Calculated properties

[PET-OMat-S (machine-learned potential)] LuCo5 in P6/mmm, #191: elastic constant C44 = 51.13 GPa, ν (Hill average) = 0.313, aggregate compressional wave velocity VP = 4.564 km/s, isotropic aggregate VS = 2.382 km/s, ΘD (elastic) = 334.4 K
[r²SCAN+rVV10] HfZrTaS6 in P3m1, #156, under 1 GPa pressure: DOS within ~0.2 eV of EF = 0.288 states/eV per atom
[rMS-RPBEl] Ba2BiAsO6 in R-3, #148, in the Ba2BiSbO6 lattice (remark: doubtful): directional harmonic mean hole mass ⟨1/mh*⟩⁻¹ = 0.863 m₀
[DFT-PBEsol] Ba2SrScO6 in Fm-3m, #225: cell volume per atom = 16.5 A^3/atom
[PBEsol+DMFT] SrIrNi in Imma: largest screened d-shell local moment in the paramagnetic phase = 0.177 Bohr magnetons, largest instantaneous d-shell magnetic moment = 0.982 Bohr magnetons, quasiparticle mass enhancement factor m*/mb = 1.446
[DFT-r2SCAN] La2Pd3Au4 in Fmmm, #69, (100)-plane biaxial strain: -2%: longest center-to-vertex distance in the La coordination polyhedron = 3.572 angstrom, ε⊥ (normal to the (100) plane) = 1.772 %
[DFT-PBEsol] La2CuAu3Sn4 in P-4m2, #115, (110)-plane biaxial strain: -0.8%: cell volume per atom = 23.0 A^3/atom
[DFT-r2SCAN] Sc5Pt4Li in P4/mmm: cell volume per atom = 18.3 A^3/atom
[DFT-PBEsol] MnFe3Al2 in Cmmm, #65, under 4 GPa pressure: total magnetic moment per atom = 0.26 μ_B/atom
[rigid-ion Morse (force field)] nickel(II) oxide in R-3m, #166, -0.75% uniaxial deformation along [1-100]: cell volume per atom = 9.2 A^3/atom; vs expt.: unstrained NiO (Fm-3m): volume 9.08 Å³/atom (diffraction)
[DFT-PBEsol] Ti2Si2O7 in C2/m, #12, +0.75% uniaxial deformation along [010]: cell volume per atom = 11.0 A^3/atom
[DFT-PBEsol] ordered Ge0.9Sn0.1 in I-4, #82: enthalpy of formation = 0.01 eV per atom
[LAK] A15 V3Sb: theoretical energy band gap = 0.00 eV; vs expt.: band gap 0 eV (A15, a metal, no gap)
[DFT-r2SCAN] Hf2Ir2Co2InGa in P-4m2, -1% biaxial strain in the (001) plane: DOS within ~0.2 eV of EF = 0.602 states/eV per atom, E(ε) − E(0) = 3.618 meV atom⁻¹, avg. in-plane stress (+ = tension) = -3.646 GPa
[DFT-PBEsol] Ca2Cu3AlPb4 in P-4m2, #115: DOS within ~0.2 eV of EF = 0.340 states/eV per atom
[rMS-RPBEl] Ca3Al2P4 in C2/c, #15: cell volume per atom = 23.0 A^3/atom